{"compound": "FeBi", "space_group": "P4/nmm", "method": "r²SCAN+rVV10", "cell volume per atom [Å³/atom]": 23.2}
{"compound": "NiGe6", "space_group": "P-3m1", "method": "r2SCAN", "cell volume per atom [Å³/atom]": 19.7}
{"compound": "LiBeAs", "space_group": "P4/nmm", "method": "r2SCAN", "cell volume per atom [Å³/atom]": 14.4, "expt.": "volume 14.57 Å³/atom (diffraction)"}
{"compound": "Nb2PdSn2", "space_group": "Imma", "method": "r2SCAN", "cell volume per atom [Å³/atom]": 19.7}
{"compound": "BaZrNbSe5", "space_group": "P-1", "method": "r2SCAN", "cell volume per atom [Å³/atom]": 28.9}
{"compound": "GdCu3O3", "space_group": "Im-3", "method": "r2SCAN", "cell volume per atom [Å³/atom]": 13.6}
{"compound": "V2Ni", "space_group": "Cmmm", "method": "r2SCAN", "cell volume per atom [Å³/atom]": 12.2}
{"compound": "Y4FeAs4O", "space_group": "Cm", "method": "r²SCAN+rVV10", "cell volume per atom [Å³/atom]": 21.2}
{"compound": "Nb4B", "space_group": "P42/mnm", "method": "r2SCAN", "cell volume per atom [Å³/atom]": 15.5}
{"compound": "Cu2ScAlO4", "space_group": "C2/m", "method": "r2SCAN", "cell volume per atom [Å³/atom]": 11.2}
{"compound": "CoCu2GeAs3", "space_group": "P4/nmm", "method": "r²SCAN+rVV10", "cell volume per atom [Å³/atom]": 16.4}
{"compound": "TiIr2O7", "space_group": "P21/c", "method": "r²SCAN+rVV10", "cell volume per atom [Å³/atom]": 10.4}